formula & symmetry & measured & functional & result \\
\hline
NaCl-type YS & - & - & r²SCANh & ΔE_f -2.27 eV per atom \\
β-FeB & Pnma & ordered moment 1.1 μB (for Fe, 4 K, magnetisation) & HSE06 hybrid DFT & local spin moment on Fe 2.99 μ_B \\
ceria (CeO2) & - & zone-centre TO phonon 274 cm⁻¹ (F1u mode) & revTPSS & zone-center transverse-optic mode frequency ω_TO 275 cm⁻¹ \\
orthorhombic YF3 & Pnma & volume 11.96 Å³/atom (diffraction) & PET-OMat (a learned potential that was trained on PBE), at its own relaxed structure and not DFT's & mean atomic volume 12.9 A^3/atom \\
tetragonal BiOBr & P4/nmm & smallest direct gap 3.0 eV (293 K, optical absorption) & vdW-DF2 & calculated E_g (direct) 2.14 eV \\
tetragonal intermetallic ZrAu2 & I4/mmm & a = 3.544, c = 8.732 Å (MoSi2 type) & r²SCANh & lattice parameter along the a axis 3.566 Å; lattice parameter c 8.802 Å \\
trigonal europium zinc phosphide EuZn2P2 & P-3m1 & - & r²SCAN+rVV10 & mean atomic volume 19.4 A^3/atom \\
orthorhombic neodymium telluride Nd2Te3 & Pnma & volume 31.72 Å³/atom (153 K, diffraction) & r²SCAN-L & mean atomic volume 33.0 A^3/atom \\